{"compound": "Cu2ZnSnO4", "space_group": "P4mm", "system": "at 4.5 GPa", "method": "r2SCAN+D3(BJ)", "average DOS within approximately ±0.2 eV of the Fermi level [states/eV per atom]": 0.269}
{"compound": "BaFe₂S₄", "space_group": "I4/m", "method": "DFT-LDA", "remark": "doubtful: the average over energy may be far from the value at the Fermi level itself, and can even change the other way", "average DOS within approximately ±0.2 eV of the Fermi level [states/eV per atom]": 0.608}
{"compound": "rock-salt ZrN", "space_group": "Fm-3m", "method": "DFT (PBE)", "average DOS within approximately ±0.2 eV of the Fermi level [states/eV per atom]": 0.342, "average band velocity magnitude at EF [10⁵ m/s]": 9.987, "directionally averaged bare plasma frequency [eV]": 8.688, "ρ0λ averaged over transport directions [10⁻¹⁶ Ω m²]": 6.753, "measured": "ZrN (Fm-3m): plasma energy = 8.07 eV (at room temperature, by spectroscopic ellipsometry, on an epitaxial film)"}
{"compound": "Hf3Zr2N5", "space_group": "R-3m", "system": "-1% biaxial strain in the (0001) plane", "method": "DFT (PBE)", "average DOS within approximately ±0.2 eV of the Fermi level [states/eV per atom]": 0.332, "strain energy [meV/atom]": 3.291, "mean in-plane normal stress in the tension-positive convention [GPa]": -4.542}
{"compound": "Ta₃Ti₂C₅", "space_group": "C2/m", "method": "rev-vdW-DF2", "average DOS within approximately ±0.2 eV of the Fermi level [states/eV per atom]": 0.310}
{"compound": "Ag₃Cu₂NiSn₂", "space_group": "Pm", "system": "(001) plane strained biaxially by +3%", "method": "DFT (PBEsol)", "average DOS within approximately ±0.2 eV of the Fermi level [states/eV per atom]": 0.358, "strain energy [meV/atom]": 12.88, "mean in-plane normal stress in the tension-positive convention [GPa]": 4.334}
{"compound": "SiSn", "space_group": "Pm-3m", "method": "revTPSS", "average DOS within approximately ±0.2 eV of the Fermi level [states/eV per atom]": 0.550, "average band velocity magnitude at EF [10⁵ m/s]": 13.30}
{"compound": "Hf₃PtSi₄", "space_group": "Pm", "method": "vdW-DF", "average DOS within approximately ±0.2 eV of the Fermi level [states/eV per atom]": 0.335}